ordered In0.75Ga0.25Se (#156) (+1% [0001] uniaxial strain) was studied in PET-OMAD-S+D3(BJ) (machine-learned potential) (remark: without LO-TO splitting), where its highest phonon wavenumber at q = 0 (without LO–TO splitting) equals 261 cm-1.

Experimentally, Zn (P63/mmc) has a highest zone-centre phonon of 4.57 THz, or 152 cm⁻¹ (hcp, 80 K, Γ3+ mode). Within DFT (PBE), hcp Zn (P63/mmc) (remark: without LO-TO splitting) is found to have a highest phonon wavenumber at q = 0 (without LO–TO splitting) of 131 cm-1.

Within SevenNet-l3i5 (machine-learned potential), α-titanium (remark: without LO-TO splitting) is found to have a highest phonon wavenumber at q = 0 (without LO–TO splitting) of 111 cm-1.

Measurements on BP (F-43m) find a highest zone-centre phonon of 794 cm⁻¹ (zinc blende, 300 K, Raman scattering). c-boron monophosphide was studied in PBE+D3(BJ) (remark: without LO-TO splitting), where its highest phonon wavenumber at q = 0 (without LO–TO splitting) equals 821 cm-1.

Within MACE-MPA-0 (machine-learned potential), SnCdCu2O4 (#164) (remark: without LO-TO splitting) is found to have a highest phonon wavenumber at q = 0 (without LO–TO splitting) of 642 cm-1.

Ba2LaNbO6 (C2/m) (-3.6% biaxial strain in the (001) plane) was studied in DFT (PBEsol) (remark: without LO-TO splitting), where its highest phonon wavenumber at q = 0 (without LO–TO splitting) equals 771 cm-1.

A nanosheet of tungsten(IV) sulfide was studied in Stillinger-Weber (force field) (remark: without LO-TO splitting), where its highest phonon wavenumber at q = 0 (without LO–TO splitting) equals 486 cm-1.

Within r2SCAN meta-GGA, CuPt-ordered InGaSb2 (R3m) (-1.5% biaxial strain in the (0001) plane) (remark: without LO-TO splitting) is found to have a highest phonon wavenumber at q = 0 (without LO–TO splitting) of 210 cm-1.

Within GFN1-xTB (tight binding), GeSi2N4 (Imma) (+1.6% biaxial strain in the (001) plane, other dimensions held) (remark: without LO-TO splitting) is found to have a highest phonon wavenumber at q = 0 (without LO–TO splitting) of 707 cm-1.

GeHf5N8 (#82) was studied in DFT-LDA (remark: without LO-TO splitting), where its highest phonon wavenumber at q = 0 (without LO–TO splitting) equals 794 cm-1.

Within PET-OMat-S (machine-learned potential), MgGeSi2As4 (#82) (remark: without LO-TO splitting) is found to have a highest phonon wavenumber at q = 0 (without LO–TO splitting) of 367 cm-1.

Within MACE-MPA-0 (machine-learned potential), Ga3In2YSc3As9 (#157) (remark: without LO-TO splitting) is found to have a highest phonon wavenumber at q = 0 (without LO–TO splitting) of 222 cm-1.

HgCd3S2Se2 (#25) was studied in Stillinger-Weber (force field) (remark: without LO-TO splitting), where its highest phonon wavenumber at q = 0 (without LO–TO splitting) equals 371 cm-1.

Within DFT (PBEsol), a nanosheet of ZrSSe (using the SnSSe cell parameters) (remark: without LO-TO splitting) is found to have a highest phonon wavenumber at q = 0 (without LO–TO splitting) of 312 cm-1.

Within SevenNet-0 (machine-learned potential), trimagnesium diphosphide (#164) (remark: without LO-TO splitting) is found to have a highest phonon wavenumber at q = 0 (without LO–TO splitting) of 318 cm-1.

When InSe (gamma (layered), R3m) at ambient pressure is measured, the highest zone-centre phonon is 227 cm⁻¹ (Raman). Within PBE+D3(BJ), monoclinic InSe (C2/m) (at 1.5 GPa) (remark: without LO-TO splitting) is found to have a highest phonon wavenumber at q = 0 (without LO–TO splitting) of 217 cm-1.

Hg4Cd3S4Se3 (#160) was studied in Stillinger-Weber (force field) (remark: without LO-TO splitting), where its highest phonon wavenumber at q = 0 (without LO–TO splitting) equals 363 cm-1.

Within DFT (PBEsol), CaMgGe (F-43m) (-3% biaxial strain in the (111) plane, other dimensions held) (remark: without LO-TO splitting) is found to have a highest phonon wavenumber at q = 0 (without LO–TO splitting) of 246 cm-1.

Within DFT (PBE), hcp copper (-2% (0001) biaxial strain) (remark: without LO-TO splitting) is found to have a highest phonon wavenumber at q = 0 (without LO–TO splitting) of 244 cm-1.

CaSc2HfO6 (P4/mmm) was studied in SevenNet-0 (machine-learned potential) (remark: without LO-TO splitting), where its highest phonon wavenumber at q = 0 (without LO–TO splitting) equals 826 cm-1.

Within PBE+D3(BJ), YGaN2 (#115) (remark: without LO-TO splitting) is found to have a highest phonon wavenumber at q = 0 (without LO–TO splitting) of 599 cm-1.

GeSSe (P-3m1) was studied in DFT-LDA (remark: without LO-TO splitting), where its highest phonon wavenumber at q = 0 (without LO–TO splitting) equals 381 cm-1.

Within PET-OMat-S (machine-learned potential), NiRuGe4 (#166) (remark: without LO-TO splitting) is found to have a highest phonon wavenumber at q = 0 (without LO–TO splitting) of 197 cm-1.

MoW2 (#164) (+1.5% (0001) biaxial strain) was studied in DFT (PBEsol) (remark: without LO-TO splitting), where its highest phonon wavenumber at q = 0 (without LO–TO splitting) equals 218 cm-1.

GaW3C (#221) was studied in DFT (PBEsol) (remark: without LO-TO splitting), where its highest phonon wavenumber at q = 0 (without LO–TO splitting) equals 763 cm-1.

Within PET-OMat-S (machine-learned potential), CuBS2 (#160) (remark: without LO-TO splitting) is found to have a highest phonon wavenumber at q = 0 (without LO–TO splitting) of 813 cm-1.

BiSbSe3 (R3m) was studied in r2SCAN+D4 (remark: without LO-TO splitting), where its highest phonon wavenumber at q = 0 (without LO–TO splitting) equals 198 cm-1.

Within PET-OMat-S (machine-learned potential), CoScLiH5 (#129) (-3% (001) biaxial strain) (remark: without LO-TO splitting) is found to have a highest phonon wavenumber at q = 0 (without LO–TO splitting) of 1832 cm-1.

Measurements on unstrained TiO2 (anatase, I41/amd) find a highest zone-centre phonon of 639 cm⁻¹ (powder, Raman). anatase titanium(IV) oxide (#141) (-1.5% [001] uniaxial strain) was studied in rev-vdW-DF2 (remark: without LO-TO splitting), where its highest phonon wavenumber at q = 0 (without LO–TO splitting) equals 631 cm-1.

Measurements on unstrained ZrO2 (tetragonal, P42/nmc) find a highest zone-centre phonon of 648 cm⁻¹ (powder, Raman spectroscopy). ZrO2 (P42/nmc) (+2.4% biaxial strain in the (001) plane) was studied in CHGNet 0.3.0 (machine-learned potential) (remark: without LO-TO splitting), where its highest phonon wavenumber at q = 0 (without LO–TO splitting) equals 605 cm-1.

Bi4Sb2Te5Se (#156) was studied in SevenNet-0+D3(BJ) (machine-learned potential) (remark: without LO-TO splitting), where its highest phonon wavenumber at q = 0 (without LO–TO splitting) equals 157 cm-1.

Within SevenNet-0 (machine-learned potential), Sc2RuLi (#225) (remark: without LO-TO splitting) is found to have a highest phonon wavenumber at q = 0 (without LO–TO splitting) of 341 cm-1.